Simulation summary

Within r2SCAN+U, cubic Cs2CuMoF6 (space group Fm-3m) is found to have a volume of 16.7 Å³ per atom.
rhombohedral GdCr(NH2)6 (space group R-3) was studied in r2SCAN+rVV10, where its volume equals 7.8 Å³ per atom.
Within DFT-r2SCAN, tetragonal LaAuSb2 (space group P4/nmm) is found to have a volume of 26.5 Å³ per atom. Measurements on it find a volume of 25.66 Å³/atom (diffraction).
tetragonal WTcO4Cl2 (space group I4/mmm) was studied in r2SCAN+rVV10, where its volume equals 17.1 Å³ per atom.